Li<sub>2</sub>MgSiO<sub>4</sub> (Pc, No. 7)
functional: r²SCAN
bulk modulus: 91 GPa

(11-21) CeNiIn surface (P-62m, No. 189)
functional: r²SCAN
H adsorption energy (r2SCAN): -0.677 eV
adsorption energy of CO calculated with the r²SCAN functional: -1.74 eV
r2SCAN adsorption energy of H relative to that of CO: 1.07 eV

(110) Sr<sub>2</sub>MgTeO<sub>6</sub> surface (C2/m, No. 12)
functional: r²SCAN
ionization potential: 4.6 eV

Ga<sub>11</sub>O<sub>15</sub>N (P1, No. 1)
functional: HSE
volume per atom: 10 Å³/atom

ZrTi2N4 (Cmcm)
functional: r²SCAN
density ρ: 5.56 g/cc
energy relative to competing phases: 12 meV atom⁻¹
cohesive energy: 6.62 eV atom⁻¹
DOS at the Fermi level: 0.06 per eV per atom

Mg<sub>5</sub>Ta<sub>3</sub>N<sub>8</sub> (R-3m, No. 166)
functional: r²SCAN
density ρ: 7.80 g/cc
energy relative to competing phases: 36 meV atom⁻¹
cohesive energy: 5.71 eV atom⁻¹
DOS at the Fermi level: 0.15 per eV per atom

Ca<sub>24</sub>Co<sub>5</sub>RhO<sub>36</sub> (P-3, No. 147)
functional: r2SCAN+U
remark: the magnetic order is undecided
maximum local moment m<sub>max</sub>: 1.06 μ_B
magnetization: 0.00 T
energy of the lowest non-ferromagnetic order relative to the ferromagnetic state: -1 meV per magnetic atom

AgIn<sub>7</sub>Nb<sub>8</sub>F<sub>48</sub> (R-3, No. 148)
functional: r²SCAN
formation energy: -3.0 eV atom⁻¹

HfTi<sub>2</sub>P (Cmcm, No. 63)
functional: r²SCAN
bulk modulus: 152 GPa

Ba<sub>7</sub>W<sub>16</sub>O<sub>48</sub>Te (P1, No. 1)
functional: r2SCAN+U
total magnetic moment per atom: 0.0 μB per atom

Pt<sub>3</sub>Ge (C2/m, No. 12)
functional: r²SCAN
formation energy: -0.3 eV atom⁻¹

Pb<sub>2</sub>SiS<sub>4</sub> (P2<sub>1</sub>/c, No. 14)
functional: r²SCAN
volume per atom: 26 Å³/atom
experiment: volume 24.43 Å³/atom (diffraction)

(110) chalcopyrite MgSiAs<sub>2</sub> surface
functional: the study of adsorption in HSE06 (starting from r2SCAN's structures)
HSE06-calculated hydrogen adsorption energy ΔE_H: 0.01 eV

BaAl<sub>2</sub>O<sub>4</sub> (Pnma, No. 62)
functional: r²SCAN
formation energy: -3.0 eV atom⁻¹
experiment: BaAl2O4 (P63): formation enthalpy -557.88 kcal/mol (298 K)

Sc3SbTe2 (R-3m), (01-12) surface
functional: r²SCAN
non-dissociative H<sub>2</sub> adsorption energy with the r2SCAN functional: -0.22 eV

(130) Zn<sub>2</sub>InBi<sub>5</sub> surface (Cm, No. 8)
functional: RPBE
surface energy: 0.2 J/m²